{"compound": "Sc5C3N", "space_group": "P63mc", "method": "PBEsol", "remark": "doubtful: differences from other cells or methods may come from unequal k-meshes, smearings or other settings; without LO-TO splitting", "top zone-centre optical mode [cm⁻¹]": 635}
{"compound": "GaV2C MAX phase", "system": "(0001) in-plane biaxial strain of +1.5%", "method": "SevenNet-0 (machine-learned potential)", "remark": "without LO-TO splitting", "top zone-centre optical mode [cm⁻¹]": 519}
{"compound": "VSb4", "space_group": "#15", "method": "r2SCAN", "remark": "doubtful: it relaxed to a cell whose proportions differ from the given one's by over 8%; without LO-TO splitting", "top zone-centre optical mode [cm⁻¹]": 234}
{"compound": "Sc3Te2Se", "space_group": "P-3m1", "system": "-4.5% uniaxial strain along [0001]", "method": "MACE-MPA-0 (machine-learned potential)", "remark": "without LO-TO splitting", "top zone-centre optical mode [cm⁻¹]": 197}
{"compound": "Ru3MoGe2", "space_group": "#123", "method": "r2SCAN", "remark": "without LO-TO splitting", "top zone-centre optical mode [cm⁻¹]": 263}
{"compound": "Be3Hg4Se2Te5", "space_group": "#160", "method": "PBEsol", "remark": "without LO-TO splitting", "top zone-centre optical mode [cm⁻¹]": 510}
{"compound": "MoYGe", "space_group": "#129", "method": "PBEsol", "remark": "without LO-TO splitting", "top zone-centre optical mode [cm⁻¹]": 254}
{"compound": "AgCdZr4", "space_group": "#123", "method": "MACE-MPA-0 (machine-learned potential)", "remark": "without LO-TO splitting", "top zone-centre optical mode [cm⁻¹]": 179}
{"compound": "Au2Rb5CsBr4", "space_group": "#12", "system": "ε_biax = -1.5% in the (001) plane, all other strains zero", "method": "r2SCAN+D4", "remark": "without LO-TO splitting", "top zone-centre optical mode [cm⁻¹]": 98}
{"compound": "delafossite LaCuO2", "space_group": "R-3m", "system": "+2.4% biaxial strain in the (0001) plane", "experimental value": "unstrained LaCuO2 (3-layer polytype, R-3m): highest zone-centre phonon = 652 cm⁻¹ (powder, Raman)", "method": "PBEsol+U", "remark": "without LO-TO splitting", "top zone-centre optical mode [cm⁻¹]": 632}
{"compound": "ReCoGe", "space_group": "P63/mmc", "method": "HSE06", "remark": "without LO-TO splitting", "top zone-centre optical mode [cm⁻¹]": 271}
{"compound": "ordered Sn0.125Ge0.125Si0.75", "space_group": "#25", "system": "sheared by +3% between the [010] and [001] axes", "method": "HSE06", "remark": "without LO-TO splitting", "top zone-centre optical mode [cm⁻¹]": 498}